Calculated properties

Q: What does MACE-MPA-0 (machine-learned potential) give for trigonal As5 In6 P1 (#156) (remark: without LO-TO splitting)?
A: The highest phonon wavenumber at q = 0 (without LO–TO splitting) is 304 cm^-1.

Q: What does GGA-PBE give for trigonal ordered Mg$_{0.5}$Zn$_{0.5}$O (#156) (biaxially strained by +1% in the (0001) plane) (remark: without LO-TO splitting)?
A: The highest phonon wavenumber at q = 0 (without LO–TO splitting) is 508 cm^-1.

Task: estimate the PET-OMat-S (machine-learned potential) result for monoclinic TaNb$_5$C$_5$ (tantalum niobium carbide) (#8) (remark: without LO-TO splitting).
Answer: highest phonon wavenumber at q = 0 (without LO–TO splitting) 690 cm^-1

Task: estimate the Stillinger-Weber (force field) result for tetragonal ordered ZnS$_{0.5}$Te$_{0.5}$ (#115) (remark: without LO-TO splitting).
Answer: highest phonon wavenumber at q = 0 (without LO–TO splitting) 423 cm^-1

Task: estimate the GGA-PBEsol result for tetragonal KLiTe (potassium lithium telluride) (#129) (remark: without LO-TO splitting).
Answer: highest phonon wavenumber at q = 0 (without LO–TO splitting) 334 cm^-1

Q: What does MACE-MPA-0 (machine-learned potential) give for tetragonal AuBi$_4$ intermetallic (#125) (remark: without LO-TO splitting)?
A: The highest phonon wavenumber at q = 0 (without LO–TO splitting) is 82 cm^-1.

Q: What does PET-OMat-S (machine-learned potential) give for monoclinic Zr$_4$Bi$_5$P$_3$ (zirconium bismuth phosphide) (#6) (remark: without LO-TO splitting)?
A: The highest phonon wavenumber at q = 0 (without LO–TO splitting) is 336 cm^-1.

Task: estimate the PET-OMat-S (machine-learned potential) result for Ag5In (Pmm2) (remark: without LO-TO splitting).
Answer: highest phonon wavenumber at q = 0 (without LO–TO splitting) 156 cm^-1

Task: estimate the MACE-MPA-0+D3(BJ) (machine-learned potential) result for monoclinic ScGaO$_3$ (scandium gallium oxide) (#8) (remark: without LO-TO splitting).
Answer: highest phonon wavenumber at q = 0 (without LO–TO splitting) 729 cm^-1

Q: What does PET-OMat-S (machine-learned potential) give for orthorhombic WMoCo$_5$Ir intermetallic (#38) (remark: without LO-TO splitting)?
A: The highest phonon wavenumber at q = 0 (without LO–TO splitting) is 277 cm^-1.

Q: What does GGA-PBEsol give for cubic Cs$_2$SiF$_6$ (cesium hexafluorosilicate) (#225) (remark: without LO-TO splitting)?
A: The highest phonon wavenumber at q = 0 (without LO–TO splitting) is 703 cm^-1.
Experiment gives it a highest zone-centre phonon of 723 cm⁻¹ (powder, infrared absorption in Nujol mull).

Q: What does PET-OMat-S (machine-learned potential) give for tetragonal Pb$_2$TiCrO$_6$ (lead titanium chromium oxide) (#123) (remark: without LO-TO splitting)?
A: The highest phonon wavenumber at q = 0 (without LO–TO splitting) is 590 cm^-1.

Task: estimate the MACE-MPA-0 (machine-learned potential) result for hexagonal As2 Mg4 Se1 (#187) (remark: without LO-TO splitting).
Answer: highest phonon wavenumber at q = 0 (without LO–TO splitting) 422 cm^-1

Task: estimate the MACE-MPA-0 (machine-learned potential) result for Hf3Ti3C4 (P3m1) (remark: without LO-TO splitting).
Answer: highest phonon wavenumber at q = 0 (without LO–TO splitting) 589 cm^-1

Task: estimate the PET-MAD-S 1.6 (machine-learned potential) result for LaZn3Si2 (P6/mmm) (remark: without LO-TO splitting).
Answer: highest phonon wavenumber at q = 0 (without LO–TO splitting) 314 cm^-1

Q: What does GGA-PBEsol give for rhombohedral LiAsF$_6$ (lithium hexafluoroarsenate) (#148) (strained +1.12% in shear between [11-20] and [1-100]) (remark: without LO-TO splitting)?
A: The highest phonon wavenumber at q = 0 (without LO–TO splitting) is 665 cm^-1.
As measured, unstrained LiAsF6 (R-3) has a highest zone-centre phonon of 712 cm⁻¹ (powder, infrared absorption).

Q: What does GGA-PBE give for orthorhombic ordered Ti$_{0.5}$Hf$_{0.5}$O$_2$ (#65) (remark: without LO-TO splitting)?
A: The highest phonon wavenumber at q = 0 (without LO–TO splitting) is 777 cm^-1.

Q: What does GGA-PBEsol give for orthorhombic ordered InP$_{0.4}$As$_{0.4}$Sb$_{0.2}$ (#44) (remark: without LO-TO splitting)?
A: The highest phonon wavenumber at q = 0 (without LO–TO splitting) is 300 cm^-1.

Q: What does GGA-PBEsol give for trigonal Na$_2$PdC$_2$ (sodium palladium carbide) (#164) (biaxially strained by +1% in the (0001) plane) (remark: without LO-TO splitting)?
A: The highest phonon wavenumber at q = 0 (without LO–TO splitting) is 1843 cm^-1.
Experimentally, unstrained Na2PdC2 (P-3m1) has a highest zone-centre phonon of 1862 cm⁻¹ (powder, Raman).

Task: estimate the PET-OMAD-S (machine-learned potential) result for orthorhombic Sc$_2$InN$_3$ (scandium indium nitride) (#71) (strained +4.5% in shear between [100] and [010]) (remark: without LO-TO splitting).
Answer: highest phonon wavenumber at q = 0 (without LO–TO splitting) 544 cm^-1

Q: What does GGA-PBEsol give for monoclinic ordered Ge$_{1.5}$Si$_{1.5}$N$_4$ (#5) (remark: without LO-TO splitting)?
A: The highest phonon wavenumber at q = 0 (without LO–TO splitting) is 911 cm^-1.

Task: estimate the PET-OMat-S (machine-learned potential) result for trigonal TiMoN$_2$ (titanium molybdenum nitride) (#164) (remark: without LO-TO splitting).
Answer: highest phonon wavenumber at q = 0 (without LO–TO splitting) 565 cm^-1

Task: estimate the revPBE+D3(BJ) result for rhombohedral Al1 Na1 S1 Se1 (#160) (remark: without LO-TO splitting).
Answer: highest phonon wavenumber at q = 0 (without LO–TO splitting) 599 cm^-1

Task: estimate the PET-OMAD-S (machine-learned potential) result for tetragonal ZrV$_2$N$_3$ (zirconium vanadium nitride) (#139) (remark: without LO-TO splitting).
Answer: highest phonon wavenumber at q = 0 (without LO–TO splitting) 659 cm^-1